First-principles data

According to SCAN+rVV10, Rb2TiWN4 [I-4] has a calculated energy band gap of 2.04 eV.

At the r2SCAN level, cubic perovskite calcium ruthenium trioxide shows a volume per atom of 11.8 Å^3/atom. Experiment gives CaRuO3 (Pnma) a volume of 11.29 Å³/atom (diffraction).

According to HSE06, BaCa3Se4 [I4/mmm] has a configurational energy (P4/mmm ordering taken as zero) of 5.437 meV atom⁻¹.

According to HSE06, NiC2N2SeS [Cm] (parallel spin configuration) has a largest on-site spin moment of 1.534 Bohr magnetons.

At the PET-MAD-S 1.6 (machine-learned potential) level, TiTaCu5Pt [Pmm2] (biaxial ε_∥ = -3.6%, (001) plane) shows a volume per atom of 13.1 Å^3/atom.

At the MACE-MPA-0 (machine-learned potential) level, Zr3PdNiCuAl3 [P-6] (biaxial ε_∥ = +1.5%, (11-20) plane) shows a strain energy E_s of 3.770 meV atom⁻¹ and a ⟨σ_∥⟩ (tension positive) of 2.349 GPa.

At the PBEsol level, InCdCrBr6 [P312] shows an electron effective mass of 0.93 mₑ.

At the PBEsol level, BaLi2HfSe4 [I-42m] shows a mass density of 5.122 g/cc, a mean nearest-neighbour distance of 2.631 Å, a length of lattice vector a of 7.063 Å, a cell length c of 8.391 Å and a mean distance between the lithium site and the 5 closest atoms of 2.917 Å.